DFT results

* Na3MoO3F3 [R3], -3% (0001) biaxial strain: hybrid DFT (HSE06) calculated Eg (direct) 5.814 eV
* Na4H2O2BrCl [Pm], ε_[010] = -1%, uniaxial: PET-OMat-S (machine-learned potential) atomic volume 16.6 A^3/atom
* SrMg5N2Sb2 [I4/mmm]: SCAN electron band mass 0.11 m_e
* Co8Sn [I4/mmm]: DFT-PBEsol C13 162.2 GPa, C33 297.2 GPa, C44 127.4 GPa, largest local spin magnetic moment μ_spin 1.473 μ_B, Poisson's ratio from the Hill-averaged bulk and shear moduli 0.304, polycrystalline longitudinal sound velocity 5.867 km/s
* Y2B2O4SeS [Cm]: DFT (r2SCAN) highest phonon frequency at q = 0 for the cell used in the calculation 1503 cm-1, mixing energy relative to YBO2Se and YBO2S in the Cmc21 structure 5.628 meV per atom
* W2Ti2Ge3Si5 [P4mm]: SevenNet-l3i5 (machine-learned potential) (remark: without LO-TO splitting) highest-frequency Γ mode without LO–TO splitting 423 cm-1
* BaYF5 [P4/mmm], -1.5% (001) biaxial strain: BLYP atomic volume 14.9 A^3/atom
* SnGe2SiTe8 [P-4]: hybrid DFT (HSE06) calculated Eg (direct) 0.663 eV
* ordered MgSn0.5Ge0.5N2 [I-4]: hybrid DFT (HSE06) min. optical phonon freq. at Γ (imag. as negative) 209.6 cm-1
* In2NAs [P3m1]: DFT-PBEsol min. optical phonon freq. at Γ (imag. as negative) 23.60 cm-1
* K2MgSiS4 [I-42m]: TASK electron band mass 0.73 m_e
* CdCN2 (cadmium carbodiimide) [R-3m]: rev-vdW-DF2 atomic volume 13.5 A^3/atom; vs observed: volume = 13.10 Å³/atom (diffraction)
* NbMoSSe3 [P3m1]: DFT (LDA) heat of formation -0.87 eV atom⁻¹
* ZrTiPd [Cmcm]: DFT-PBEsol polycrystalline longitudinal sound velocity 5.194 km/s, isotropic aggregate VS 2.553 km/s, θD^el 328.4 K
* Mg6ZnO7 [R-3m]: WC heat of formation -2.77 eV atom⁻¹
* Ru3ZnSiGe [I4/mmm]: DFT-PBEsol (remark: doubtful: the cell and its end members may not have kept one structure) mixing energy relative to Ru3ZnSi2 and Ru3ZnGe2 in the P4/mmm structure 12.79 meV per atom
* InAl4P5 [R3m], at 1.5 GPa: PET-OMAD-S (machine-learned potential) atomic volume 21.0 A^3/atom
* Si2Se3S [Fmm2]: DFT-PBEsol calculated VBM–CBM gap 0.00 eV
* Ag4TiTe4 [I-42m]: GAM mh* (harmonic average over directions) 1.578 m_e, VRH shear modulus G 9.64 GPa, Hill-averaged Young's modulus 25.23 GPa, C11 31.57 GPa, C12 16.36 GPa
* wurtzite lithium chloride: OFR2 calculated Eg (direct) 6.203 eV; vs observed: LiCl (rock salt, Fm-3m): band gap = 9.4 eV (mostly low-temperature values)
* ordered In0.5Al0.5As0.25P0.75 [P-4m2]: DFT-PBEsol incompressibility 73 GPa
* Ba4Sb3AsO14 [C2/m]: DFT-PBEsol low-frequency dielectric constant 21.3
* Ga6AlAsSb6 [Imm2], +1% uniaxial strain along [100], other dimensions held: DFT-PBEsol min. optical phonon freq. at Γ (imag. as negative) 38.27 cm-1
* La2InGe [P4/mmm]: hybrid DFT (HSE06) (remark: doubtful: it includes the strain energy of another functional's geometry) heat of formation -0.71 eV atom⁻¹